Computed values

PBEsol+SOC gives triclinic NiTa2Cl12 in P-1 (uniaxially strained by -3.6% along [100]) a magnetization M of 0.13 Bohr magnetons per atom.

PBEsol predicts that tetragonal Y2CoNi3Si4 in P-4m2 has a volume of 14.3 A^3/atom.

vdW-DF3-opt1 predicts that tetragonal LaRhAl4Si2 in P4/mmm has an E_f of -0.65 eV atom⁻¹.

PET-OMat-S (machine-learned potential) predicts that trigonal KNiGaF6 in P312 has a GH of 16.01 GPa, an E_VRH of 42.05 GPa, an isotropic Poisson ratio (VRH) of 0.313, a longitudinal wave speed cL in a polycrystal of 4.205 km/s, an isotropic aggregate VS of 2.192 km/s and a θD from the mean sound velocity of 292.3 K.

PBEsol gives rhombohedral Ti3Nb3Pb2 in R32 (remark: doubtful: two programs disagree under PBEsol) a real refractive index (589 nm) of 3.216.

r2SCAN+rVV10 predicts that ZrCrSb in Pnma has a magnetization M of 0.00 Bohr magnetons per atom.

PBEsol gives VW2Si6 in Immm a volume of 13.1 A^3/atom.

HSE06 gives In2Al5P3As4 in R3m (at 3 GPa) a calculated energy band gap of 1.37 eV.

Experimentally, C3H6Cl6Si3 (P-1) at ambient pressure has a volume of 17.37 Å³/atom (293 K, diffraction). r2SCAN+D3(BJ)-ATM predicts that triclinic C3H6Cl6Si3 in P-1 (at 2 gigapascals) has a volume of 14.7 A^3/atom.

MACE-MPA-0 (machine-learned potential) gives orthorhombic MgLaZn2In in F222 (F222 configuration) an isotropic aggregate VS of 2.365 km/s and a θD from the mean sound velocity of 275.5 K.

HSE06 gives trigonal In5GaP3Sb3 in P3m1 (using the In5GaAs3Sb3 cell parameters) a calculated energy band gap of 0.00 eV.

BEEF-vdW gives triclinic RuIrNi3Al5 in P-1 (P-1-ordered, unlike-pair fraction 33%) (remark: doubtful: it includes the strain energy of another functional's geometry) an E_f of -0.55 eV atom⁻¹.

Measurements on AlF3 (R-3c) find a volume of 10.92 Å³/atom (diffraction). PBEsol predicts that cubic AlF3 in Pm-3m has a volume of 11.7 A^3/atom.

PBEsol gives α-B2O3 in P3_121 (+3% [0001] uniaxial strain, lateral dimensions fixed) a calculated lowest direct band-gap energy E_dir of 6.528 eV.

When Ba2In2O5 (Ima2) is measured, the optical gap is 2.94 eV (at an unstated temperature, by diffuse reflectance spectroscopy, on a polycrystal). B1WC gives orthorhombic Ba2In2O5 a calculated lowest direct band-gap energy E_dir of 2.090 eV.

Experimentally, unstrained Si (Fd-3m) has an electron mass of 0.26 mₑ (a conductivity mass). GFN1-xTB (tight binding) gives monoclinic Si in C2/m ((010) biaxial strain, ε = +3.6%) a CBM effective mass of 0.38 m₀.

WC predicts that orthorhombic CsPbBr3 in Pnma (-1.5% biaxial strain in the (010) plane) has a calculated energy band gap of 2.68 eV.

r²SCAN gives AlB2-type TaB2 in P6/mmm a near-Fermi-level density of states (DOS, window half-width ≈ 0.2 eV) of 0.323 states/eV per atom and a Fermi velocity averaged over the Fermi surface of 9.092 10⁵ m/s.

PBEsol gives cubic Sr2FeNbO6 in Fm-3m an E_f of -2.63 eV atom⁻¹.

MS-PBEl predicts that rhombohedral W2CoPtSi2 in R-3m has a near-Fermi-level density of states (DOS, window half-width ≈ 0.2 eV) of 0.801 states/eV per atom.

HSE06 gives cubic MgNbFe2 in Fm-3m (remark: doubtful: the cell is unstable against strain in DFT) a bulk modulus K of 110 GPa.

LDA gives tetragonal CdZnPbSe4 in I-4 a calculated lowest direct band-gap energy E_dir of 0.175 eV.

MN15-L gives hexagonal LiAgC2 in P-6m2 ((0001) biaxial strain, ε∥ = +3%, ε⊥ = 0) a CBM effective mass of 0.37 m₀.

PET-OMAD-S (machine-learned potential) gives tetragonal MgAg2Zn in P4/mmm an E_f of -0.16 eV atom⁻¹.

LDA predicts that trigonal SrHfP2O8 in P-3 has a calculated energy band gap of 4.04 eV.

PBEsol gives cubic CsSbN2 in Fd-3m (at 4 gigapascals) a calculated energy band gap of 0.45 eV.

evGW0@PBEsol predicts that monoclinic Sr2Ca2MgCdP4 in Cm (uniaxially strained by -1% along [100]) has a calculated lowest direct band-gap energy E_dir of 2.160 eV.

PET-MAD-S 1.6 (machine-learned potential) predicts that MgScNO in Pbcm (at 1.5 GPa) has a volume of 12.1 A^3/atom.

PET-OMAD-S (machine-learned potential) gives orthorhombic OsIn2 in Fddd an E_f of 0.36 eV atom⁻¹.

PBEsol predicts that orthorhombic BiMoN3 in Ama2 has a hole eff. mass (directional harmonic avg.) of 0.440 m₀.

TASK predicts that monoclinic Mg2CrTaN4 in P2/m (uniaxially strained by +1.5% along [100]) has a magnetization M of 0.00 Bohr magnetons per atom.

PET-MAD-S 1.6 (machine-learned potential) gives monoclinic Ba4SiBr4 in C2/m a bulk modulus K of 15 GPa.